Calculated properties

Formula; Symmetry; Functional; Volume [Å³ per atom]; measured
Mg2ZnCdPt2O8; Imm2; SevenNet-l3i5 (machine-learned potential); 12.1; -
Sc4CSe3; No. 65; TM; 18.3; -
ordered In0.5Ga0.5As0.25P0.5Sb0.25; No. 3; MACE-MPA-0 (machine-learned potential); 26.6; -
Pb2Cd3S3Te2; R3m; DFT (LDA); 30.8; -
Ba2HFCl2; P-4m2; TPSS; 23.3; -
ScPt2Ga; P63/mmc; optB88-vdW; 17.4; -
CsNO2; Cm; DFT (r2SCAN); 24.0; -
InNbO4; No. 18; DFT-PBEsol; 12.1; InNbO4 (P2/c): volume = 11.96 Å³/atom (diffraction)